{"compound": "Au4Cd4Ti5Zr3", "space_group": "Pm, No. 6", "method": "DFT-r2SCAN", "average bond length from Ti to its 9 closest atoms [angstrom]": 2.923, "average bond length from Zr to its 9 closest atoms [angstrom]": 2.976}
{"compound": "AsMoP3Ta3", "space_group": "Amm2, No. 38", "method": "DFT (LDA)", "DOS near E_F (about ±0.4 eV) [states/eV per atom]": 0.328}
{"compound": "AlAu2BaGa(100) surface", "space_group": "I-4m2, No. 119", "system": "film 8.9 angstroms in thickness", "method": "DFT-HSE06", "DOS near E_F (about ±0.2 eV) [states/eV per atom]": 0.595}
{"compound": "MgO4SnZn", "space_group": "Cm, No. 8", "system": "point defect v_{Mg}^{0} (6-fold site), 28 atoms/cell", "method": "DFT-r2SCAN", "calculated width of the largest electronic gap close to E_F [eV]": 0.775, "calculated E_gap (HOMO-LUMO) [eV]": 0.000}
{"compound": "Y4Sc2O9", "space_group": "C2/m", "method": "DFT-HSE06", "unit-cell parameter a [angstrom]": 12.81, "unit-cell parameter b [angstrom]": 3.669, "cell length c [angstrom]": 8.575}
{"compound": "LaPd7", "space_group": "Fm-3m, No. 225", "method": "DFT (LDA)", "DOS near E_F (about ±0.4 eV) [states/eV per atom]": 1.115}
{"compound": "CaO4Ti2", "space_group": "Cmcm, No. 63", "system": "point defect Sb_{Ca}, 1/6 substitution", "method": "DFT-HSE06", "remark": "doubtful: the cell isn't fully relaxed", "energy of substitution [eV]": 7.16}
{"compound": "Al4Cr", "space_group": "I4/m, No. 87", "method": "DFT-r2SCAN", "remark": "doubtful: it relaxed to a cell whose proportions differ from the given one's by over 8%", "DOS near E_F (about ±0.2 eV) [states/eV per atom]": 0.449, "spin polarization near E_F [%]": -23.42, "G_Hill [GPa]": 58.26, "Young's modulus (Voigt–Reuss–Hill average) [GPa]": 142.9, "elastic constant C11 [GPa]": 174.3, "elastic constant C12 [GPa]": 67.24}
{"compound": "MoRu2(110) surface", "space_group": "C2/m, No. 12", "system": "film 10.5 angstroms in thickness", "method": "DFT-r2SCAN", "DOS near E_F (about ±0.2 eV) [states/eV per atom]": 0.938}
{"compound": "Ir3Mn(111) surface", "space_group": "Pm-3m, No. 221", "system": "film 8.7 angstroms in thickness", "method": "BEEF-vdW", "magnetic moment per atom [μ_B/atom]": 0.65}
{"compound": "Zr6Fe7", "space_group": "R-3m", "method": "PBEsol+DMFT", "highest long-lived on-site d-electron moment in the paramagnetic (PM) phase [μB]": 0.833, "maximum instantaneous local moment of a d shell [μB]": 1.986, "mass enhancement factor": 1.933}
{"compound": "cubic perovskite BaMoO3", "system": "point defect Ag_{Mo}, 1/8 substitution", "method": "DFT-PBEsol", "DOS near E_F (about ±0.4 eV) [states/eV per atom]": 0.416}
{"compound": "PdTa(100) surface", "space_group": "P4/nmm, No. 129", "system": "film 9.8 angstroms in thickness", "method": "r2SCAN+SOC", "DOS near E_F (about ±0.2 eV) [states/eV per atom]": 0.956}
{"compound": "BiBrClO8Sb4Y", "space_group": "I4mm, No. 107", "method": "DFT-PBEsol", "heat of formation [eV/atom]": -1.72}
{"compound": "Sr3PtSn3", "space_group": "P-1", "method": "DFT-r2SCAN", "unit-cell parameter a [angstrom]": 4.825, "unit-cell parameter b [angstrom]": 6.389, "cell length c [angstrom]": 15.09}
{"compound": "InAlS2", "space_group": "Ima2", "method": "DFT-HSE06", "calculated width of the largest electronic gap close to E_F [eV]": 1.753, "calculated E_gap (HOMO-LUMO) [eV]": 1.753}
{"compound": "Mn12Th", "space_group": "I4/mmm, No. 139", "system": "point defect Mo_{Mn} (14-fold site), 1/24 substitution", "method": "SevenNet-l3i5 (machine-learned potential)", "energy of substitution [eV]": 0.27}
{"compound": "Co4Hf5Pd", "space_group": "P4/mmm, No. 123", "method": "PBEsol+DMFT", "highest long-lived on-site d-electron moment in the paramagnetic (PM) phase [μB]": 0.506, "maximum instantaneous local moment of a d shell [μB]": 1.505}
{"compound": "Cr8Ru5", "space_group": "R-3m", "system": "(10-11) surface, 3.9 Å film", "method": "DFT-r2SCAN", "DOS near E_F (about ±0.2 eV) [states/eV per atom]": 0.998}
{"compound": "Ta(0001) surface", "space_group": "P63/mmc, No. 194", "system": "film 9.3 angstroms in thickness", "lab value": "Ta (bcc, Im-3m): work function = 4.1 eV (average apparent electron work function)", "method": "r2SCAN+D3(BJ)+SOC", "electron work function [eV]": 3.31}
{"compound": "ordered Mn2Ga0.5Al2.5(100) surface", "space_group": "C2/m, No. 12", "system": "film 5.9 angstroms in thickness", "method": "DFT-PBEsol", "DOS near E_F (about ±0.2 eV) [states/eV per atom]": 0.970, "spin polarization near E_F [%]": -25.23, "largest on-site spin moment [μB]": 3.031}
{"compound": "α-C4CoN6", "lab value": "ordered moment = 2.67 μB (for Co, neutron powder diffraction)", "method": "mBEEF", "largest on-site spin moment [μB]": 0.915}
{"compound": "CuGa2LaZn", "space_group": "I-4m2, No. 119", "system": "point defect Ni_{Cu}, 1/5 substitution", "method": "DFT-r2SCAN", "energy of substitution [eV]": -0.03}
{"compound": "AuNb3", "space_group": "P4/mmm, No. 123", "method": "HISS", "DOS near E_F (about ±0.2 eV) [states/eV per atom]": 0.688, "average band velocity magnitude at E_F [10⁵ m/s]": 4.934}